Simulation summary

C5Si3 (P3m1)
functional: GFN1-xTB (tight binding)
V/N: 10.0 Å^3/atom

VN (P4/nmm), under an applied pressure of 4 GPa
functional: vdW-DF-cx
DOS at E_F: 0.751 states/eV per atom
mean Fermi velocity ⟨v_F⟩: 4.602 10⁵ m/s

Sn2ZnMgO6 (Pm), +1% axial strain in the [010] direction
functional: PET-OMAD-S (machine-learned potential)
V/N: 11.8 Å^3/atom

NbTaSi2 (Amm2)
functional: PBE
formation enthalpy: -0.32 eV atom⁻¹

GaP
functional: HSE03
theoretical band-gap energy: 2.08 eV
measured: band gap 2.3 eV (p-type)

Co2SiO4 (Fd-3m)
functional: LDA
magnetization M: 0.86 μB/atom

InPS4 (I-4), +1% uniaxial strain along [100]
functional: PBE
strain energy: 0.125 meV atom⁻¹
σ (uniaxial, tension positive): 0.208 GPa

TiZr2HfO8 (Pm), +2.4% (001) biaxial strain
functional: PBEsol
longest Zr bond length in the first coordination shell: 2.355 Å
out-of-plane strain ε_⊥ for the (001) orientation: -1.937 %

SnI4 (P-43m)
functional: r2SCAN+D3(BJ)
V/N: 46.5 Å^3/atom
measured: SnI4 (Pa-3): volume 46.07 Å³/atom (diffraction)

ZnHgNCl (P3m1)
functional: PBE+D3(BJ)
remark: doubtful: the cell is unstable against strain in DFT
elastic stiffness constant C11: -3.84 GPa
elastic stiffness constant C12: 151.5 GPa
elastic stiffness constant C13: 11.04 GPa
elastic stiffness constant C33: 39.14 GPa
elastic stiffness constant C44: -0.67 GPa

Ni2PdPt3Fe2 (Pmm2), lattice parameters set to Fe2Co3PdNi2 values
functional: PBE
DOS spin polarization near E_F: -49.98 %
largest single-site spin moment (m_max): 2.916 μB

Ag2CoRu (Fm-3m)
functional: PBE
magnetization M: 0.85 μB/atom

CdBrI, free-standing 2D crystal, +1.6% in-plane biaxial strain
functional: r²SCAN
remark: doubtful
electron affinity (EA): 3.86 eV

GeSiO3 (Amm2)
functional: PBE
remark: without LO-TO splitting
ω_max(Γ): 891 cm^-1

SnHf2Sr3O9 (P4/mmm), +5.4% shear, axes [110] and [001]
functional: RPBE
harmonic mean of the directional hole effective masses: 1.377 m₀

BiCuS2 (Pnma)
functional: HSE06
theoretical band-gap energy: 1.30 eV
measured: band gap 1.65 eV

AlNi (P2_13)
functional: r²SCAN
DOS within ~0.2 eV of E_F: 0.273 states/eV per atom
melting temperature: 1645 K
measured: AlNi (Pm-3m): melting point 1955 K (differential thermal analysis)

In2Sc2YN5 (Imm2), +2% (001) biaxial strain
functional: HSE06
theoretical band-gap energy: 2.10 eV

Hf3GeO8 (Cmmm), under an applied pressure of 3 GPa
functional: PBEsol
electron effective mass m*: 0.74 m₀

NaCl-type SrO
functional: PBE+D3
ν (Hill average): 0.234
longitudinal wave velocity of the polycrystalline aggregate: 5.758 km s⁻¹
polycrystalline shear wave velocity: 3.395 km s⁻¹
Θ_D (elastic): 433.9 K
measured: Poisson's ratio 0.21 (cubic, 293 K, polycrystal average from single-crystal data), longitudinal speed of sound 5.771 km/s (rock salt, single crystal, 298 K, Hill average from single-crystal constants, ultrasonic pulse), transverse speed of sound 3.43 km/s (rock salt, polycrystal), Debye temperature 438.1 K (rock salt, 298 K, from elastic constants, Hill average of single-crystal elastic constants, ultrasonic pulse)

Fe (I4/mmm)
functional: LDA
DOS within ~0.4 eV of E_F: 1.452 states/eV per atom
largest single-site spin moment (m_max): 1.253 μB
measured: Fe (γ (fcc)): ordered moment 0.7 μB (for Fe, precipitates in fcc copper, 1.5-4.6 K, neutron diffraction)

AlSb
functional: revTPSS
V/N: 29.5 Å^3/atom
measured: volume 28.86 Å³/atom (diffraction)

Ga2PAs (P-4m2), +0.5% (100) biaxial strain
functional: PW91
V/N: 22.8 Å^3/atom

NiFeB2 (Amm2), -1% (001) biaxial strain
functional: MACE-MPA-0 (machine-learned potential)
V/N: 7.7 Å^3/atom

TiGe (F-43m)
functional: PW91
remark: doubtful: the cell is unstable against strain in DFT
elastic stiffness constant C11: 64.81 GPa
elastic stiffness constant C12: 72.81 GPa
elastic stiffness constant C44: -5.87 GPa

wurtzite GaN (P63mc), +2.4% uniaxial strain along [1-100]
functional: PBEsol
lattice parameter along the a axis: 3.233 Å
cell parameter along the c axis: 5.163 Å
mass density: 6.045 g/cm³
⟨d_NN⟩: 1.952 Å
min. Ga–1NN distance: 1.952 Å
longest Ga bond length in the first coordination shell: 1.963 Å
measured: unstrained GaN (P63mc): a = 3.189, c = 5.185 Å (300 K), density 6.1 g/cm³ (298 K)

PbHgTe2 (R-3m)
functional: r²SCAN
lattice parameter along the a axis: 4.480 Å
cell parameter along the c axis: 21.71 Å
mass density: 8.752 g/cm³
⟨d_NN⟩: 3.127 Å

antiperovskite SnCa3O (Pm-3m)
functional: r²SCAN
formation enthalpy: -1.82 eV atom⁻¹

TaSrP2Cl (Ima2)
functional: r²SCAN
theoretical band-gap energy: 0.00 eV

Si2GeSb4 (P2_1/m)
functional: PET-MAD-S 1.6 (machine-learned potential)
lowest Γ-point phonon frequency excluding acoustic modes (imaginary reported as negative): -41.03 cm^-1

Mn2PBr (Cm), -1% uniaxial strain along [100]
functional: PBEsol
magnetization M: 0.00 μB/atom

RhLi (P-6m2)
functional: LDA
lowest Γ-point phonon frequency excluding acoustic modes (imaginary reported as negative): 198.7 cm^-1